At the HSE03 level, HfZrIr2Co2In2 in P-4m2 (-2.4% biaxial strain in the (001) plane, other dimensions held) shows a net magnetic moment μ of 0.3 μ_B/atom.
According to optB88-vdW, lanthanum manganese titanium germanide (LaMnTiGe2) in I-4m2, #119 has a net magnetic moment μ of 0.3 μ_B/atom.
According to HSE06, manganese rhodium cobalt germanide (MnRhCoGe) in F-43m, #216 has a net magnetic moment μ of 1.3 μ_B/atom. Experimentally, it has a saturation moment per atom of 1.225 μB (LiMgPdSn-type (Y-type) cubic Heusler, 5 K, vibrating sample magnetometry up to 50 kOe).
According to MVS, C12H24MnN6O2S4 in P21/c, #14 (pressure: 4 GPa) has a net magnetic moment μ of 0.1 μ_B/atom.
According to PBEsol, Ni2V2O7 in C2/c (remark: not the ground state) has a net magnetic moment μ of 0.4 μ_B/atom.
At the HSE06 level, tungsten molybdenum chromium nitride (W2MoCrN4) in P-6, #174 (remark: doubtful) shows a net magnetic moment μ of 0.3 μ_B/atom.
According to PBEsol, intermetallic RhCo6Pt in P4/mmm, #123 (-3% (100) biaxial strain) has a net magnetic moment μ of 1.4 μ_B/atom.
At the PBEsol level, intermetallic Co5Ni4 in I4/mmm, #139 shows a net magnetic moment μ of 1.2 μ_B/atom.
According to r2SCAN, V3Te4 in C2/m (+4.5% shear strain between [100] and [010]) has a net magnetic moment μ of 1.0 μ_B/atom.
At the r2SCAN level, In4MnPd5 in P4/mmm (remark: not the ground state) shows a net magnetic moment μ of 0.4 μ_B/atom.
At the r2SCAN+SOC level, rubidium nickel oxide (Rb4NiO4) in C2/m, #12 shows a net magnetic moment μ of 0.2 μ_B/atom.
At the N12 level, CoNi3 in P-6m2 (+0.5% biaxial strain in the (0001) plane) shows a net magnetic moment μ of 0.8 μ_B/atom. In the lab, unstrained CoNi3 (Fm-3m) shows a saturation moment per atom of 0.9 μB (extrapolated to 0 K and infinite field, magnetic induction).
At the r2SCAN level, intermetallic Fe5CoPt4 in Cmmm, #65 shows a net magnetic moment μ of 1.8 μ_B/atom.
According to OFR2, intermetallic MgMnRu4Ga2 in P4/mmm, #123 (ordered, space group P4/mmm, 33% unlike pairs) has a net magnetic moment μ of 0.3 μ_B/atom.
At the PBEsol level, intermetallic MoMn3 in Cmcm, #63 shows a net magnetic moment μ of 0.7 μ_B/atom.
At the r2SCAN-L level, CoPt4 in I4/mmm shows a net magnetic moment μ of 0.6 μ_B/atom.
At the HSE06+D3(BJ) level, VMo3Se6Te2 in P3m1 shows a net magnetic moment μ of 0.1 μ_B/atom.
According to PBEsol, intermetallic Rh3NiGa2 in P-3m1, #164 (uniaxial strain ∥ [1-100]: -3%, transverse dimensions constant) has a net magnetic moment μ of 0.1 μ_B/atom.
According to r2SCAN+D3(BJ), magnesium vanadium iodide (MgVI4) in C2/m, #12 (parallel spin configuration) has a net magnetic moment μ of 0.5 μ_B/atom.
At the PBEsol level, intermetallic CrCo2 in Pnma, #62 (using the CrRh2 cell parameters) (remark: doubtful) shows a net magnetic moment μ of 0.1 μ_B/atom.
At the rev-vdW-DF2 level, vanadium telluride (VTe2) in P-6m2, #187 shows a net magnetic moment μ of 0.3 μ_B/atom.
According to SOGGA11, chromium vanadium molybdenum nitride (CrVMoN3) in P3m1, #156 (using the CrVZrN3 cell parameters) (remark: doubtful) has a net magnetic moment μ of 0.2 μ_B/atom.
According to HSE06, intermetallic Nb3Ru4Ni in I4/mmm, #139 has a net magnetic moment μ of 0.1 μ_B/atom.
At the PBEsol level, intermetallic Co3PdPt2 in Amm2, #38 shows a net magnetic moment μ of 1.1 μ_B/atom.